Calculated properties

When Co<sub>2</sub>MnSn (No. 123) is calculated with DFT (r2SCAN), the saturation magnetic polarisation J<sub>s</sub> is 1.12 T and the spin polarization P at the Fermi energy is 14 %. Experimentally, Co2MnSn (Fm-3m) has a saturation magnetisation of 0.993 T (298 K, effective magnetisation, includes small anisotropy contribution; 100 nm film, ferromagnetic resonance). When BrHgLiS (No. 51) is calculated with r²SCAN+rVV10 shifted to the HSE06 gap, the energy at which direct absorption first reaches 1 per micrometre is 4.04 eV, the theoretical onset–gap separation (E<sub>onset</sub> − E<sub>gap</sub>) is 0.26 eV, the energy at which direct absorption first reaches 10 per micrometre is 4.56 eV, the direct optical absorption coefficient α at λ = 589 nm is 0.00 per μm and the photovoltaic efficiency limit of a 0.5 μm film from direct optical transitions is 0.0 %. We ran DFT (r2SCAN) on Ta<sub>6</sub>VW<sub>5</sub> (No. 71) and found that its average atomic basin volume of tantalum from Bader analysis is 15.3 Å³, its average atomic basin volume of vanadium from Bader analysis is 12.0 Å³ and its average atomic basin volume of tungsten from Bader analysis is 19.4 Å³. When Cl<sub>2</sub>Pu (No. 164) is calculated with r²SCAN+rVV10, the magnitude of m<sub>s</sub>(Pu) with SOC is 4.92 μB and the net spin moment μ<sub>S</sub> from a spin-orbit calculation is 5.86 μB per formula unit. We ran DFT (r2SCAN) on GaIr<sub>2</sub>Nb<sub>2</sub>Sb (No. 122) and found that its dE_g/dP is -2.9 meV/GPa, its theoretical change in band gap per unit volumetric strain is 0.55 eV, its theoretical derivative of the smallest direct gap with respect to ln V is 0.55 eV and its hydrostatic bulk modulus is 191 GPa. When Co<sub>3</sub>Sn<sub>4</sub> (No. 12) is calculated with DFT (r2SCAN), the plasma frequency ω<sub>p</sub> is 2.83 eV, the square root of the mean-square Fermi velocity is 3.38 ×10⁵ m/s, the ρ·λ is 23.1 ×10⁻¹⁶ Ω m², the minimum plasma frequency is 1.81 eV, the largest intraband plasma frequency is 3.81 eV and the ρ × λ (best axis) is 13.7 ×10⁻¹⁶ Ω m². We ran DFT (r2SCAN) on Pd<sub>4</sub>TiZn<sub>3</sub> (No. 51) and found that its shortest Pd–Zn distance is 2.65 Å and its shortest Ti–Pd distance is 2.68 Å. When RbBe4(BO3)3 (Pnma) is calculated with DFT (r2SCAN), the bulk elastic modulus is 64 GPa. When At<sub>3</sub>Ba<sub>6</sub>BiTe<sub>2</sub> (No. 12) is calculated with r²SCAN+rVV10, the Ba-5d N(E<sub>F</sub>) per eV per Ba atom is 0.73, the Bi-6s N(E<sub>F</sub>) per eV per Bi atom is 0.010, the Bi-6p N(E<sub>F</sub>) per eV per Bi atom is 0.057, the Te-5s N(E<sub>F</sub>) per eV per Te atom is 0.011, the Te-5p N(E<sub>F</sub>) per eV per Te atom is 0.032 and the At-6p N(E<sub>F</sub>) per eV per At atom is 0.035. When F<sub>6</sub>In<sub>2</sub>Sc (No. 2) is calculated with DFT (r2SCAN), the electric field gradient (EFG) V<sub>zz</sub> at scandium nuclei is 2.56 ×10²¹ V/m², the electric field gradient asymmetry η at the scandium nucleus is 0.64, the Sc NQCC (absolute value) is 13.6 MHz, the highest NQR transition frequency for Sc is 2.79 MHz, the electric field gradient (EFG) V<sub>zz</sub> at indium nuclei is -13.9 ×10²¹ V/m² and the electric field gradient asymmetry η at the indium nucleus is 0.53. We ran DFT (r2SCAN) on BaIn<sub>6</sub>O<sub>12</sub>Sr<sub>2</sub> (No. 174) and found that its ratio of bulk to shear moduli (K/G) is 2.21, its P-wave velocity V<sub>P</sub> is 5.75 km s⁻¹, its transverse sound velocity is 3.06 km s⁻¹, its average sound velocity is 3.42 km s⁻¹, its Θ<sub>D</sub> is 426 K and its minimum lattice contribution to the thermal conductivity is 1.2 W/mK. When Ba<sub>6</sub>Br<sub>3</sub>HSi<sub>2</sub> (No. 12) is calculated with r²SCAN+rVV10, the electron effective mass m* is 0.50 m_0. When CaGa<sub>2</sub>O<sub>12</sub>Se<sub>4</sub> (No. 2) is calculated with DFT (r2SCAN), the electron mass in a direction 3° away from the perpendicular to the b–c plane is 1.2 m_0, the electron effective mass along a direction 5° from [011] is 3.5 m_0 and the effective electron mass at 29° to the b* axis is 22 m_0. We ran r²SCAN+U+rVV10 on Cr<sub>2</sub>O<sub>5</sub> (No. 59) and found that its in-plane m<sub>e</sub>* is 4.4 m_0, its density of states effective mass for electrons is 10 m_0, its effective conduction band density of states (300 K) is 7.9e+20 per cm³, its E(next same-spin CB) − E(lowest CB) is 0.00 eV, its hole mass is 11 m_0 and its in-plane effective mass of holes is 7.1 m_0. When Cl<sub>2</sub>NaO<sub>2</sub>U (No. 38) is calculated with r²SCAN+U, the maximum local spin magnetic moment μ<sub>spin</sub> within a sphere is 0.91 μB. When CeMnSi<sub>2</sub>Tc (No. 119) is calculated with DFT (r2SCAN), the reflectivity at 450 nm is 46 %, the reflectivity at 550 nm is 52 %, the reflectivity at 633 nm is 54 % and the reflectivity at 650 nm is 55 %. We ran DFT (r2SCAN) on BaH2 (Pnma) and found that its electron effective mass along a is 0.56 m_0, its electron effective mass along the b axis is 0.57 m_0 and its electron mass parallel to the c-axis is 0.96 m_0. When Sr3Al2SnGe (Imm2) is calculated with DFT (r2SCAN), the DOS at the Fermi level (SOC included) is 0.28 per eV per atom. When Y3Ir8In (R3m) is calculated with DFT (r2SCAN), the mean imaginary part of the interband dielectric function from 800 to 2500 nm is 56. When Ag<sub>3</sub>Sn (No. 225) is calculated with DFT (r2SCAN), the average volume per atom is 19.0 Å³/atom. As measured, Ag3Sn (Pmmn) has a volume of 18.49 Å³/atom (diffraction). We ran r²SCAN+rVV10 on C<sub>5</sub>H<sub>3</sub>N<sub>2</sub>S<sub>2</sub> (No. 4) and found that its electron effective mass m* is 1.50 m_0. We ran r²SCAN+rVV10 on CsCo2Se3 (Cmcm) and found that its electric field gradient (EFG) V<sub>zz</sub> at cesium nuclei is 3.32 ×10²¹ V/m², its electric field gradient asymmetry η at the cesium nucleus is 0.91, its Cs NQCC (absolute value) is 0.276 MHz, its highest NQR transition frequency for Cs is 0.054 MHz, its electric field gradient (EFG) V<sub>zz</sub> at cobalt nuclei is -3.26 ×10²¹ V/m² and its electric field gradient asymmetry η at the cobalt nucleus is 0.83. We ran DFT (r2SCAN) on As<sub>3</sub>Sb (No. 25) and found that its enthalpy of formation is 0.05 eV/atom. When Ni<sub>3</sub>Pt<sub>4</sub>Ti<sub>2</sub> (No. 12) is calculated with DFT (r2SCAN), the DOS at the Fermi level (SOC included) is 0.79 per eV per atom and the cohesive energy per atom with spin-orbit coupling (SOC) is 5.49 eV/atom.